SevenNet-0 (machine-learned potential) predicts that orthorhombic Ti3Co2RuSi3 in Amm2, orthorhombic has a Debye temperature from elastic wave velocities of 392.2 K. optB86b-vdW predicts that a (001)-oriented orthorhombic BiF2Cl surface in Cmcm, orthorhombic (slab thickness = 14.3 Å) has an IP of 8.14 eV. PET-OMat-S (machine-learned potential) gives the (010) surface of Mg2Ag3In in Cmmm (13.9 Å film) a γ_surf of 0.56 J/m^2. HSE predicts that the point defect Co_Ge in hexagonal-diamond Ge in P63/mmc, hexagonal (1/48 substitution) has a calculated highest occupied to lowest unoccupied eigenvalue gap of 0.000 eV. TASK predicts that GdCo2B2 in I4/mmm has a net spin moment of 1.42 μ_B/atom. Experimentally, GdCo2B2 (I4/mmm) has a saturation moment per atom of 1.28 μB. PET-OMAD-S (machine-learned potential) predicts that Sn substituting for Al (3-fold site) in BaSr4InAl5 in P-6m2 (1 in 20) has an energy of substitution of -0.93 eV. GGA-PBEsol gives a thin film exposing the (10-10) face of Ni2InGa2 (thickness ≈ 11 Å, indices referred to the ordered cell) an E_vac − EF of 4.76 eV. HSE predicts that tetragonal TiP in I41md, tetragonal has a net spin moment of 0.44 μ_B/atom. MACE-MPA-0 (machine-learned potential) gives Se substituting for As in In2Ga5As2Sb5 in Imm2 (1 in 4) an energy of substitution of -0.19 eV. HSE06+D3 gives a 2D sheet of monoclinic SiTe in C2, monoclinic (3-layer slab) an energy of cleavage of 0.19 J/m^2. HSE gives a (100)-oriented tetragonal SrZnAsF surface in P4/nmm, tetragonal (slab thickness = 4.1 Å) a γ_surf of 0.62 J/m^2. PET-MAD-S 1.6 (machine-learned potential) gives a (100)-oriented tetragonal InSn3 surface in I4/mmm, tetragonal (slab thickness = 4.7 Å) a γ_surf of 0.25 J/m^2. HSE predicts that orthorhombic RuB2 has a B0 of 313 GPa. Experimentally, it has a bulk modulus of 281 GPa (X-ray diffraction under pressure). r²SCAN predicts that orthorhombic Ti4In5AgAl6 in Fmmm, orthorhombic has a calculated band gap of 0.00 eV. r²SCAN gives Ta3NbSi3 in Cmcm an enthalpy of formation of -0.33 eV per atom. DFT-LDA predicts that MgHg2STe2 in Cm has a calculated highest occupied to lowest unoccupied eigenvalue gap of 0.042 eV. r²SCAN gives orthorhombic Mn5Co6Ge in Immm, orthorhombic a near-Fermi-level density of states (DOS, window half-width ≈ 0.4 eV) of 0.638 states/eV per atom, a degree of spin polarisation around EF of 61.25 % and a maximum site-projected spin moment of 3.143 Bohr magnetons. DFT-LDA gives monoclinic Ti2SnS4Te2 in Cm, monoclinic an average volume per atom of 22.6 Å³ per atom. GGA-PBEsol predicts that a thin film exposing the (11-20) face of KYbS2 (~8 Å thick, outermost K replaced by Cs) (remark: 4f levels left out) has an IP of 4.19 eV. HSE gives trigonal Rb2KNb3O9 in P3m1, trigonal a calculated band gap of 4.13 eV. HSE gives delafossite YCuO2 in R-3m, rhombohedral a calculated maximum gap around the Fermi energy of 3.933 eV and a calculated highest occupied to lowest unoccupied eigenvalue gap of 3.933 eV. Experimentally, YCuO2 (phase not stated) has an optical gap of 3.5 eV. HSE12 gives a (110)-oriented tetragonal Sn3Sb2As surface in I4/mmm, tetragonal (slab thickness = 12.0 Å) a near-Fermi-level density of states (DOS, window half-width ≈ 0.2 eV) of 0.303 states/eV per atom. GGA-PBEsol gives the point defect Al_Ag⁰ (next to 8 Ag and 4 Al) in monoclinic AgAl in C2/m, monoclinic (24-atom supercell) a near-Fermi-level density of states (DOS, window half-width ≈ 0.4 eV) of 0.280 states/eV per atom. r²SCAN gives CaO in P63/mmc a calculated band gap of 3.63 eV. Experiment gives CaO (NaCl type, Fm-3m) a band gap of 7.0 eV (approximate value).